DFT results

Q: What does PBEsol give for Sr2AlNbO6 (strontium aluminum niobate) [P4/mmm, No. 123]?
A: The volume is 11.8 Å3/atom.

Q: What does PBE give for diamond (carbon) (remark: without LO-TO splitting)?
A: The highest phonon wavenumber at q = 0 (without LO–TO splitting) is 1292 1/cm.
Experiment gives it a highest zone-centre phonon of 1332 cm⁻¹ (diamond, single crystal, T2g, Raman).

Q: What does PET-OMat-S (machine-learned potential) give for Cr2ThSi2 [I4/mmm, No. 139]?
A: The bulk modulus B0 is 126 GPa.

Q: What does PBE+D3(BJ) give for NiPS3 (nickel thiophosphate) [C2/m, No. 12] (+3% [100] uniaxial strain, lateral dimensions fixed) (remark: not the ground state)?
A: The average nearest-neighbor distance is 2.128 Å, the minimum first-shell distance around S is 2.053 Å and the maximum distance from S to its first-shell neighbors is 2.067 Å.

Q: What does PBE0@PBE give for BaPbZr2O6 [Amm2]?
A: The calculated Eg (direct) is 5.850 eV.

Task: estimate the PBE0 result for anatase titania [I41/amd, No. 141].
Answer: calculated energy band gap 4.26 eV
Experiment gives TiO2 (I41/amd) a band gap of 3.2 eV (anatase).

Q: What does PBE give for hexagonal-diamond germanium (under uniaxial strain of -0.75% in the [11-20] direction)?
A: The volume is 23.8 Å3/atom.
Measurements on unstrained Ge (Fd-3m) find a volume of 22.64 Å³/atom (298 K, diffraction).

Q: What does PBE give for WMoN2 [P-6m2]?
A: The electronic density of states near the Fermi level (within about 0.2 eV) is 0.568 states/eV per atom and the mean magnitude of the group velocity on the Fermi surface is 6.053 10⁵ m/s.

Q: What does r2SCAN give for SnIn2MgO6 [P-6m2, No. 187] (remark: doubtful: it includes the strain energy of another functional's geometry)?
A: The enthalpy of formation is -1.91 eV/atom.

Task: estimate the GFN1-xTB (tight binding) result for HfSi5N8 [I-4, No. 82].
Answer: wavenumber of the lowest-lying optical phonon at the Brillouin zone centre (negative if imaginary) 101.9 1/cm

Q: What does PBEsol give for LaGe2TaO6 [C2/m] (remark: doubtful)?
A: The hole conductivity effective mass (directional harmonic mean) is 1.196 m_e.

Q: What does r2SCAN+D4 give for AgAuMg6 [P4/mmm, No. 123] (P4/mmm-ordered, unlike-pair fraction 67%) (remark: doubtful: it includes the strain energy of another functional's geometry)?
A: The energy measured from that of the P4/mmm ordering with an unlike-pair fraction of 33% is 2.102 meV atom⁻¹.